Simulation summary

- cubic Bi1 Rh1 Se1 in P2$_1$3, #198: GGA-PBEsol optical absorption threshold at 10 per micron 0.865 eV, reflectivity R(λ = 589 nm) 53.08 %, real part of the complex refractive index at 589 nm 3.973, imaginary part of the refractive index at 589 nm 3.023, real part of the complex refractive index at 193 nm 1.615, imaginary part of the refractive index at 193 nm 1.734
- orthorhombic K2 Pd1 S2 in Cmc2$_1$, #36: r²SCAN optical absorption threshold at 10 per micron 2.376 eV, reflectivity R(λ = 589 nm) 24.50 %, real part of the complex refractive index at 589 nm 2.938, imaginary part of the refractive index at 589 nm 0.240, real part of the complex refractive index at 193 nm 1.577, imaginary part of the refractive index at 193 nm 1.010
- orthorhombic BaCu$_2$Se$_2$, +1.5% biaxial strain in the (001) plane: GGA-PBEsol optical absorption threshold at 10 per micron 1.762 eV, reflectivity R(λ = 589 nm) 36.23 %, real part of the complex refractive index at 589 nm 3.855, imaginary part of the refractive index at 589 nm 0.780, real part of the complex refractive index at 193 nm 2.033, imaginary part of the refractive index at 193 nm 2.176
- cubic Al3 In1 N4 in Pm$\bar{3}$m, #221: r²SCAN optical absorption threshold at 10 per micron 4.988 eV, reflectivity R(λ = 589 nm) 16.51 %, real part of the complex refractive index at 589 nm 2.369, imaginary part of the refractive index at 589 nm 0.000, real part of the complex refractive index at 193 nm 3.215, imaginary part of the refractive index at 193 nm 0.525
- monoclinic Al8 As4 Ga1 In1 P6 in Pm, #6: r²SCAN optical absorption threshold at 10 per micron 3.287 eV, reflectivity R(λ = 589 nm) 27.07 %, real part of the complex refractive index at 589 nm 3.169, imaginary part of the refractive index at 589 nm 0.004, real part of the complex refractive index at 193 nm 1.464, imaginary part of the refractive index at 193 nm 2.860
- orthorhombic Swarts reagent (SbF$_3$) in Ama2, #40: HLE17 optical absorption threshold at 10 per micron 5.681 eV, reflectivity R(λ = 589 nm) 5.790 %, real part of the complex refractive index at 589 nm 1.634, imaginary part of the refractive index at 589 nm 0.000, real part of the complex refractive index at 193 nm 1.898, imaginary part of the refractive index at 193 nm 1.274; vs measured: refractive index 1.62 (at 589 nm, middle principal value)
- orthorhombic Al1 Ga1 In2 N4 in Amm2, #38, +1% uniaxial strain along [100], other dimensions held: B3PW91 optical absorption threshold at 10 per micron 3.193 eV, reflectivity R(λ = 589 nm) 18.71 %, real part of the complex refractive index at 589 nm 2.524, imaginary part of the refractive index at 589 nm 0.015, real part of the complex refractive index at 193 nm 2.630, imaginary part of the refractive index at 193 nm 0.767
- trigonal Hf1 La1 O6 Sb1 in P312, #149, -0.5% biaxial strain in the (11-20) plane: MS1 optical absorption threshold at 10 per micron 4.768 eV, reflectivity R(λ = 589 nm) 11.39 %, real part of the complex refractive index at 589 nm 2.019, imaginary part of the refractive index at 589 nm 0.000, real part of the complex refractive index at 193 nm 2.433, imaginary part of the refractive index at 193 nm 0.442
- rhombohedral Ba1 Cl6 Ni1 in R$\bar{3}$m, #166, at 1 GPa: HSE optical absorption threshold at 10 per micron 1.623 eV, reflectivity R(λ = 589 nm) 36.65 %, real part of the complex refractive index at 589 nm 3.235, imaginary part of the refractive index at 589 nm 1.578, real part of the complex refractive index at 193 nm 1.426, imaginary part of the refractive index at 193 nm 0.019
- orthorhombic Al2 Ga1 N3 in Imm2, #44: TASK optical absorption threshold at 10 per micron 5.681 eV, reflectivity R(λ = 589 nm) 11.62 %, real part of the complex refractive index at 589 nm 2.035, imaginary part of the refractive index at 589 nm 0.000, real part of the complex refractive index at 193 nm 2.530, imaginary part of the refractive index at 193 nm 0.244; vs measured: Al2 Ga1 N3 (alloy, P63mc): refractive index 2.176 (film, in the basal plane, prism coupling at 632.8 nm)
- trigonal Hg1 Pb1 Te4 Zn2 in P3m1, #156: GGA-PBEsol optical absorption threshold at 10 per micron 1.335 eV, reflectivity R(λ = 589 nm) 36.05 %, real part of the complex refractive index at 589 nm 3.846, imaginary part of the refractive index at 589 nm 0.757, real part of the complex refractive index at 193 nm 1.188, imaginary part of the refractive index at 193 nm 2.085
- cubic Ag1 Cl6 Cs2 Rh1 in Fm$\bar{3}$m, #225: GGA-PBEsol optical absorption threshold at 10 per micron 1.932 eV, reflectivity R(λ = 589 nm) 41.96 %, real part of the complex refractive index at 589 nm 3.942, imaginary part of the refractive index at 589 nm 1.657, real part of the complex refractive index at 193 nm 1.924, imaginary part of the refractive index at 193 nm 0.193